crystal & space group & system & theory & remark & magnetic moment [Bohr magnetons per atom] & lab value \\
\hline
K2MnHgF6 & I4/mmm & - & PBE+U & - & 0.00 & - \\
antiperovskite Fe3NiN & - & under 6 GPa & DFT (PBEsol) & - & 1.24 & Fe3NiN (Pm-3m) at ambient pressure: saturation moment per atom 1.43 μB (powder) \\
Li2VSe2 & P-4m2 & P-4m2 order with 33% unlike pairs & r2SCAN meta-GGA & - & 0.60 & - \\
Fe3CoPt4Ni4 & #25 & +1% [100] uniaxial strain & DFT (PBEsol) & - & 1.26 & - \\
Cr4AlSnC2 & P-6m2 & +1.2% biaxial strain in the (0001) plane & revTPSS & - & 0.45 & - \\
YMn6NiO12 & #12 & - & r2SCAN meta-GGA & - & 1.25 & - \\
HfTi2VO8 & #3 & - & AM05 & - & 0.08 & - \\
Y4TiMn3O14 & #166 & - & r2SCAN meta-GGA & - & 0.41 & - \\
Ba2CaNi3O6 & #69 & - & r2SCAN meta-GGA & - & 0.28 & - \\
hcp Ni & P63/mmc & - & rSCAN & - & 0.75 & Ni (Fm-3m): saturation moment per atom 0.62 μB (experimental value quoted from the CRC Handbook) \\
CaMnPb & #129 & - & DFT (PBEsol) & not the ground state & 1.29 & - \\
FePd2PtNi4 & #99 & - & r2SCAN meta-GGA & - & 0.91 & - \\